| compound | symmetry | case | method | remark | result | lab value |
|---|---|---|---|---|---|---|
| TaRuSb | F-43m | gap: HSE06, wavelength: 365, period: 100, width: 30, height: 150 | an index that was given by hand | with an index that was given by hand | wire-grid transmittance at 365 nm 58 %; film's refractive index n at 365 nm 4.02; film's extinction coefficient k at 365 nm 2.49 | - |
| Cu2MgHfO4 | Pnnm | - | r²SCAN+U | - | shear modulus 46 GPa; Young's modulus 125 GPa | - |
| rhombohedral GeSe | - | - | hybrid DFT (HSE06) | - | calculated least direct gap 0.70 eV | GeSe (orthorhombic layered, Pnma): smallest direct gap = 1.21 eV (300 K, photoreflectance) |
| HfTa6TeO20(001) surface | P-4m2 | - | DFT (r2SCAN) | may be polar | surface energy 0.8 J/m2 | - |
| Mg3Rh4Al(100) surface | Im-3m | - | DFT-PBEsol | - | surface energy 2.1 J/m2 | - |
| CaLa3In2 | P4/mmm | (001) surface | DFT-PBEsol | - | surface energy 0.9 J/m2 | - |
| PbSc2Te4(100) surface | Pnma | - | DFT (r2SCAN) | - | surface energy 0.4 J/m2 | - |
| ordered Ge0.5Si0.5C | P-4m2 | - | TASK | - | calculated band gap 2.1 eV | - |